Calculated properties

1. YbB2 [P6/mmm]: r2SCAN volume 11.6 A^3/atom; vs expt.: volume = 11.38 Å³/atom (diffraction)